DFT results

At the r2SCAN meta-GGA level, Na2Pt(BO3)2 (R-3) shows a density of 5.30 g/cm³, an energy above competing phases of 11 meV/atom and a cohesive energy of 5.32 eV/atom.
According to DFT (PBEsol), WBe2 (Fd-3m) has a phonon-limited resistivity at 300 K along the best direction of 11.77 μΩ cm, a ratio of the highest to the lowest resistivity by direction of 1.00, a phonon-limited resistivity at 77 K by Ziman's formula of 1.12 μΩ cm, a rise of the phonon-limited resistivity with temperature at 300 K of 0.44 % per K, a Drude lifetime of the electrons at 300 K of 39.7 fs and a plasma energy in PBEsol of 3.24 eV.
At the a learned potential, quasi-harmonic to first order, on a structure that the potential relaxed and DFT didn't level, Zr2SnB (P63/mmc) shows a thermal expansion along c at 300 K by a learned potential of 7.0 10⁻⁶/K.
At the DFT (PBEsol) level, KZn4AsP2 (R-3m) shows a computed band gap of 0.41 eV.
According to r2SCAN+rVV10, PbSe6Br2 (C2/m) (remark: without LO-TO splitting) has a highest zone-center phonon frequency of 257 cm⁻¹.
According to r2SCAN+rVV10, PbCl2 (Fm-3m) has a volume of 28.1 Å³ per atom. In experiments on PbCl2 (Pnma), the volume is 25.91 Å³/atom (diffraction).
At the r2SCAN meta-GGA level, Hf2SnB2 (P63/mmc) shows a resistivity at 300 K of a square wire 8 nm wide in r2SCAN of 22.4 μΩ cm.
According to r2SCAN+D4, HfSe2 (R-3m) has a volume of 26.4 Å³ per atom.
According to r2SCAN meta-GGA, Cs2ZrCl6 (Fm-3m) has a density of 3.26 g/cm³, an energy above competing phases of -162 meV/atom and a cohesive energy of 3.98 eV/atom. When Cs2ZrCl6 (Fm-3m) is measured, the density is 3.33 g/cm³ (cubic).
According to r2SCAN meta-GGA, TiO (Pm-3m) has a net magnetic moment of 0.20 μB per atom.
At the r2SCAN, for the best-conducting or the mean polarisation level, LiMg3Pd4Sb4 (P-43m) shows an energy of the lowest plasmon for the best-conducting or the mean polarisation of 2.38 eV.
According to r2SCAN+rVV10, TlAg2GaTe4 (I-4) has a volume of 32.3 Å³ per atom.
At the r2SCAN, from the optical spectrum level, Y2RuIn (P4/mmm) shows a plasma energy of the free electrons of 4.39 eV.
According to r2SCAN+rVV10, PbSb2S4 (R-3m) has a density-of-states mass of the electrons of 0.56 mₑ, an electron mass in the lightest direction of 0.18 mₑ, an electron mass in the heaviest direction of 30.24 mₑ, an electrons' distance to the next band at their edge of 0.98 eV, a density-of-states mass of the holes of 1.04 mₑ and a hole mass in the lightest direction of 0.75 mₑ.
According to r2SCAN meta-GGA, LaZnPO (R-3m) (temperature: 300) has a lattice thermal conductivity in its best direction at 300 K by the Boltzmann equation in r2SCAN of 10.17 W/(m K), a lattice thermal conductivity in r2SCAN at 300 K in the worst direction of 5.76 W/(m K), a ratio of the lattice thermal conductivity in r2SCAN at 300 K in the best direction to that in the worst of 1.8, a mean lattice thermal conductivity with one isotope of each element at 300 K by the Boltzmann equation in r2SCAN of 8.86 W/(m K), a mean width of the phonons, as a share of their frequency, in r2SCAN at 300 K of 2.2 % and a share of the lattice thermal conductivity that is tunnelling between modes at 300 K by the Boltzmann equation in r2SCAN of 2 %.
According to r2SCAN meta-GGA, NaPd3O4 (Pm-3n) has a volume of 11.4 Å³ per atom.